DFT results

TiSe$_{5}$ [Cmcm, #63] was studied in r2SCAN+D4, where its bulk modulus K equals 30 GPa. Ta$_{2}$Mg$_{3}$O$_{8}$ [C2/c, #15] was studied in r²SCAN, where its electron self-trapping energy equals 0.89 eV and its self-trapped electron level depth equals 2.15 eV. Within r2SCANh, Ga$_{7}$Cu$_{8}$SbO$_{16}$ [Cm, #8] (spin polarization neglected) is found to have a computed bandgap energy of 2.30 eV. Zr$_{3}$AsTe$_{3}$ [P2$_{1}$/m, #11] was studied in r2SCAN+rVV10, where its net magnetization equals 0.00 μB per atom. Within r²SCAN, Gd2ZrO5 [P21/c] (remark: the magnetic order is undecided) is found to have a net magnetization of 0.00 μB per atom. SrGe$_{4}$O$_{9}$ [C2, #5] was studied in r²SCAN, where its cell volume per atom equals 12.5 A^3/atom. When SrGe4O9 (P321) is measured, the volume is 12.60 Å³/atom (293 K, diffraction). Within r²SCAN, cubic perovskite PaKO$_{3}$ is found to have a cell volume per atom of 16.5 A^3/atom. Within r²SCAN, the (110) YNaRb$_{2}$Cl$_{6}$ surface [Fm-3m, #225] is found to have an ionization potential of 7.22 eV.